Calculated properties

When YScSi2O7 (C2, No. 5) ((001)-plane biaxial strain: +1.5%) is calculated with LDA (remark: doubtful), the harmonic mean of the directional hole effective masses is 2.201 mₑ.
We ran GFN1-xTB (tight binding) on Si5C (I-4m2, No. 119) and found that its computed electronic band gap is 0.00 eV.
We ran PBE on VPt2Ni (P21/m) and found that its V/N is 13.8 Å³/atom.
We ran LDA on an ultrathin sheet of MoSeTe and found that its computed direct gap E_g,dir is 1.273 eV.
When SrNbO2S (P4/mmm, No. 123) is calculated with LDA, the bulk modulus B is 149 GPa.
When δ1-MoN (ε_[1-100] = +1%, uniaxial) is calculated with LDA, the V/N is 9.9 Å³/atom. In the lab, unstrained MoN (P63mc) shows a volume of 10.01 Å³/atom (diffraction).
We ran PBEsol on MnCoNi2 (Pmmm, No. 47) (+1.5% (010) biaxial strain, out-of-plane dimension fixed) and found that its average nearest-neighbor distance ⟨d_NN⟩ is 2.465 Å, its minimum first-shell distance around Ni is 2.443 Å and its maximum first-shell Ni–neighbour separation r_max is 2.570 Å.
When gamma-Na2Si2O5 (I4_1/a, No. 88) is calculated with HSEsol, the computed electronic band gap is 5.73 eV.
We ran r2SCAN on NbZrV2Si4 (Pmm2) and found that its DOS near E_F (about ±0.2 eV) is 0.613 states/eV per atom.
We ran MACE-MPA-0 (machine-learned potential) on PbSi3Ge4 (P3m1, No. 156) and found that its V/N is 24.1 Å³/atom.
When wurtzite InSb (P63mc) is calculated with LDA, the V/N is 33.2 Å³/atom. In experiments on InSb (F-43m), the volume is 34.12 Å³/atom (diffraction).
When η-Fe2C (+3% (100) biaxial strain, out-of-plane dimension fixed) is calculated with LDA, the DOS near E_F (about ±0.2 eV) is 0.788 states/eV per atom, the degree of spin polarisation around E_F is -58.54 % and the maximum local spin moment is 1.848 μB.